First-principles data

| crystal | space group | case | theory | result | experiment |
|---|---|---|---|---|---|
| Bi12GeO20 | I23 | - | r2SCAN+D3 | enthalpy of formation -1.41 eV per atom | - |
| KSi2P3 | C2/c | on the r2SCAN structure | HSE06 hybrid DFT | theoretical E_gap 1.68 eV | - |
| Hg3AsS4Br | P63mc | on the r2SCAN structure | QSGW with the vertex | theoretical E_gap 2.83 eV | band gap 2.43 eV (optical absorption) |
| A15 vanadium-gallium | - | - | PBE+D3 | net magnetization 0.12 Bohr magnetons per atom | - |
| full-Heusler Ni2HfSn | - | - | PBE0 | enthalpy of formation -0.57 eV per atom | - |
| calcium zinc phosphide (CaZn2P2) | P-3m1 | - | vdW-DF3-opt2 | theoretical E_gap 0.82 eV | - |
| Ru2MnGe | Fm-3m | - | vdW-DF3-opt2 | spin moment per Mn atom 2.97 μ_B | ordered moment 3.8 μB (for Mn, neutron diffraction) |
| Tl3AsSe3 | R3m | - | PBE+D3 | polycrystalline shear modulus G 7.44 GPa; Young's modulus (isotropic average) 20.1 GPa; ν_iso 0.352; C11 31.7 GPa; C12 15.8 GPa; C13 19.1 GPa | C11 33.9 GPa (acoustic velocity) |
| gamma′-tetrairon nitride | Pm-3m | - | HSEsol | enthalpy of formation -0.08 eV per atom | formation enthalpy -10.9 kJ/mol (at 298 K) |
| Zr2InC MAX phase | P63/mmc | - | HSE06+D3 | C33 271 GPa; C44 94.0 GPa; C66 113 GPa | - |
| strontium niobium oxide (Sr5Nb4O15) | P-3c1 | - | r2SCAN+rVV10 | mean atomic volume 13.2 Å³/atom | volume 13.30 Å³/atom (293 K, diffraction) |
| La3CuO2S3 | Pnma | - | PBE0 | theoretical E_gap 2.56 eV | - |
| marshite (copper(I) iodide) | - | - | optB86b-vdW | theoretical E_g (direct) 1.14 eV | band gap 2.95 eV (298 K) |
| alpha-Fe2O3 | R-3c | - | vdW-DF3-opt2 | B_0 175 GPa | bulk modulus 206.6 GPa (corundum) |
| rutile-type cobalt(II) fluoride | - | - | r2SCAN+U | enthalpy of formation -2.36 eV per atom | formation enthalpy -666 kJ/mol, or -2.3 eV/atom (tetragonal) |
| Ni2SiO4 | Fd-3m | - | vdW-DF2 | spin moment per Ni atom 1.57 μ_B | Ni2SiO4 (Pnma): ordered moment 2.08 μB (for Ni, the larger of two sites' moments, at 2 K, by neutron diffraction, on a powder) |